Calculated properties

[rigid-ion Morse (force field)] CaZrSi2O7 (C2, monoclinic): V/N = 12.6 Å3/atom [lab value: volume = 12.38 Å³/atom (diffraction)]
[PBEsol] Rb2TlScCl6 (P4/mmm, tetragonal): V/N = 32.1 Å3/atom
[PET-OMat-S (machine-learned potential)] ZnHg4Se2Te3 (C2/m): V/N = 26.6 Å3/atom
[r2SCAN+D3(BJ)] In3Te4 (R-3m, rhombohedral), -1.5% uniaxial strain along [0001]: V/N = 30.7 Å3/atom
[PBEsol] Si5Ge6C (Pm, monoclinic), at 1.5 GPa: V/N = 19.2 Å3/atom
[EAM (force field)] Fe2Ni3Cu (P4/mmm, tetragonal): V/N = 11.4 Å3/atom
[SCAN] MgHgS2 (P3m1, trigonal), at 2 GPa: V/N = 23.3 Å3/atom
[HISS] FeCo2Ir2ZnGa2 (P4mm, tetragonal) (remark: doubtful): V/N = 13.2 Å3/atom